Ag2AuRuLu4 (space group R-3m)
functional: PBEsol
volume per atom: 20.2 A^3/atom

CsTe2O6 (space group R-3m)
functional: PBEsol
volume per atom: 15.9 A^3/atom
experiment: volume = 15.55 Å³/atom (298 K, diffraction)

ordered InP0.375As0.625 (space group Pm), (001) plane strained biaxially by +1%
functional: PET-OMat-S+D3(BJ) (machine-learned potential)
volume per atom: 27.8 A^3/atom

thallium gallium telluride (space group P4/mmm)
functional: PBEsol
volume per atom: 28.1 A^3/atom
experiment: TlGaTe2 (I4/mcm): volume = 30.48 Å³/atom (diffraction)

PbSi5C3Ge3 (space group P3m1)
functional: PET-OMAD-S (machine-learned potential)
volume per atom: 16.6 A^3/atom

zincblende indium antimonide
functional: PBE
volume per atom: 36.5 A^3/atom
experiment: volume = 34.12 Å³/atom (diffraction)

ordered TiSe0.5S0.5 (space group Pmc21)
functional: PBEsol
volume per atom: 15.8 A^3/atom

monoclinic tungsten trioxide (space group P21/c)
functional: PBE
volume per atom: 14.4 A^3/atom
experiment: volume = 13.24 Å³/atom (diffraction)